DFT results

## orthorhombic V2O3 [Pnma, No. 62]
DFT-PBE results
V/N: 9.4 Å3/atom
measured: V2O3 (R-3c): volume = 9.88 Å³/atom (diffraction)

## Ba2Zr6BCl17 [I4/m], -2.4% biaxial strain in the (110) plane
DFT-PBEsol results
remark: doubtful
directional harmonic mean hole mass ⟨1/m_h*⟩⁻¹: 1.632 mₑ

## perovskite KMgF3
DFT-PBEsol results
remark: without LO-TO splitting
highest phonon wavenumber at q = 0 (without LO–TO splitting): 469 cm⁻¹
measured: highest zone-centre phonon = 456.7 cm⁻¹ (single crystal, infrared reflectivity at room temperature)

## Pd2Se3S [P21]
WC results
calculated energy gap: 0.00 eV

## hexagonal Mn3Pt [P63/mmc, No. 194], +1.5% uniaxial deformation along [1-100]
DFT (LDA) results
V/N: 11.3 Å3/atom
measured: unstrained Mn3Pt (Pm-3m): volume = 14.08 Å³/atom (diffraction)

## monoclinic SrAl6ZrO12 [C2, No. 5], biaxially strained by -3% in the (100) plane, cell otherwise fixed
SevenNet-l3i5+D3(BJ) (machine-learned potential) results
energy relative to the unstrained structure: 17.02 meV per atom
avg. in-plane stress (+ = tension): -7.941 GPa

## monoclinic CoFe [P2/c, No. 13]
DFT-PBEsol results
min. NN distance for Co: 2.406 angstrom

## orthorhombic CuSeS [Pca21, No. 29], biaxially strained by +1% in the (001) plane
DFT-PBE results
calculated energy gap: 0.00 eV
measured: unstrained CuSeS (phase not stated): band gap = 0 eV (a metal, no gap)

## monoclinic SnGeSi4 [Cm, No. 8]
MACE-MPA-0 (machine-learned potential) results
V/N: 24.7 Å3/atom

## fcc Ca [Fm-3m]
DFT-PBE results
density: 1.577 g cm⁻³
mean nearest-neighbour distance: 3.908 angstrom
a: 5.527 angstrom
average distance from the Ca site to its 12 nearest neighbors: 3.908 angstrom
measured: density = 1.54 g/cm³ (fcc, 293 K, macroscopic), a = 5.56 Å (α, fcc, 298 K)

## orthorhombic SnPbSi2Ge4 [Fmm2, No. 42]
DFT-PBEsol results
V/N: 25.4 Å3/atom

## hexagonal Ni2In [P63/mmc]
WC results
calculated energy gap: 0.00 eV

## ZrMoN2 [P-3m1]
DFT-PBEsol results
V/N: 10.8 Å3/atom

## RhCo2Ni [P3m1]
DFT-PBEsol results
magnetic moment per atom: 1.15 μ_B/atom

## HgGaSSe, sheet, ε_biax = +1% in plane
DFT-PBE results
remark: doubtful
workfunction: 6.08 eV

## In3AsSb2 [Imm2]
DFT-PBEsol results
remark: without LO-TO splitting
highest phonon wavenumber at q = 0 (without LO–TO splitting): 211 cm⁻¹

## tetragonal GaAl4P5 [I-4m2, No. 119], biaxially strained by -0.5% in the (001) plane
DFT-PBE results
V/N: 20.8 Å3/atom

## WS2, sheet, uniaxial strain ε_yy = +1.6%, y in-plane and ⊥ shortest lattice vector
DFT-PBE results
mean nearest-neighbour distance: 2.420 angstrom
thickness excluding van der Waals radii: 3.129 angstrom
minimum first-shell distance around W: 2.420 angstrom
maximum distance from W to its first-shell neighbors: 2.433 angstrom
in-plane strain perpendicular to the loading direction: -0.330 %

## GaSe, sheet
HSE06@PBE results
electron affinity: 3.49 eV

## monoclinic Mg2GeO2S2 [Cm, No. 8]
DFT-PBEsol results
minimum first-shell distance around Mg: 2.093 angstrom
maximum distance from Mg to its first-shell neighbors: 2.573 angstrom

## orthorhombic PrFe6Sn6 [Cmcm, No. 63]
DFT-PBE results
remark: 4f levels left out
calculated E_g sampled on the k-grid (possibly larger than the full-zone gap, set to 0 when less than 0.1 eV): 0.00 eV

## PtCo3Sn2Si2 [Pm]
DFT-PBEsol results
formation energy: -0.29 eV per atom

## WMoS4, sheet, on the lattice of WMoSe4
DFT-r2SCAN results
VBM depth below vacuum: 5.75 eV

## rhombohedral Cu3Zn2 [R-3m, No. 166], biaxially strained by +4.5% in the (0001) plane
DFT-PBE results
strain perpendicular to the (0001) plane: -3.969 %

## 1T-SnSe2 [P-3m1]
DFT (LDA) results
elastic tensor component C44: 14.23 GPa
Voigt-Reuss-Hill Poisson ratio ν_VRH: 0.293

## rocksalt ZrN
DFT-PBEsol results
elastic tensor component C44: 126.2 GPa
Voigt-Reuss-Hill Poisson ratio ν_VRH: 0.247
longitudinal sound velocity v_l (polycrystalline): 8.125 km/s
transverse sound velocity v_t of the polycrystalline aggregate: 4.708 km/s
Debye temperature Θ_D from the average sound velocity: 684.7 K
measured: C44 = 138 GPa (rock salt), Poisson's ratio = 0.25, Debye temperature = 515 K (B1, calorimetric, computed per mole of metal atoms only, low-temperature specific heat)

## tetragonal Al4PAs2Sb [I-42m, No. 121]
GFN1-xTB (tight binding) results
remark: without LO-TO splitting
highest phonon wavenumber at q = 0 (without LO–TO splitting): 416 cm⁻¹

## cubic YFeO3 [Pm-3m, No. 221]
DFT-PBE results
density of states within about 0.2 eV of the Fermi energy: 0.486 states/eV per atom
spin polarization near E_F: -66.57 %
max. atomic spin moment m_s: 2.244 μB
isotropic shear modulus μ (Hill approximation): 70.68 GPa
polycrystalline Young's modulus (Hill): 187.7 GPa
elastic tensor component C11: 295.0 GPa

## orthorhombic RbY2CuS4 [Cmcm, No. 63]
DFT-PBEsol results
remark: doubtful
static dielectric constant κ: 14.5

## AgNaNiF4 [I4mm]
DFT-PBEsol results
magnetic moment per atom: 0.29 μ_B/atom

## orthorhombic SnSi7 [Amm2, No. 38]
DFT-r2SCAN results
remark: without LO-TO splitting
highest phonon wavenumber at q = 0 (without LO–TO splitting): 495 cm⁻¹

## rhombohedral AsSbSeTe2 [R3m, No. 160]
DFT (LDA) results
frequency of the lowest Γ-point optical mode (negative values denote imaginary frequencies): 52.82 cm⁻¹